Computed values

[SevenNet-0 (machine-learned potential)] Al2CuCo [P4/mmm]: V/N = 12.6 A^3/atom
[PBE] MoHfS5 [Pm]: heat of formation = -0.57 eV per atom
[PET-OMat-S (machine-learned potential)] silicon carbide [P-6m2]: structural energy difference relative to the Cm form = 1048 meV per atom
[PBE] γ-titanium aluminide, +2% [100] uniaxial strain, lateral dimensions fixed: wavenumber of the lowest-lying optical phonon at the Brillouin zone centre (negative if imaginary) = 255.9 cm^-1
[B3PW91] Ru4SnSi3 [R3], on the lattice of Ru4GeSi3 (remark: doubtful: the step to a band edge, which was taken from another method's bands, may not hold here): calculated minimum direct energy gap = 1.031 eV
[r²SCAN] Ga6WTa [C2/m]: V/N = 15.3 A^3/atom
[PBE] orthorhombic nickel germanide, biaxially strained by +0.8% in the (001) plane: V/N = 13.8 A^3/atom [experimental value: unstrained NiGe (Pnma): volume 13.40 Å³/atom (diffraction)]
[PET-OMat-S (machine-learned potential)] Ba3SrSi8 [R32]: heat of formation = -0.31 eV per atom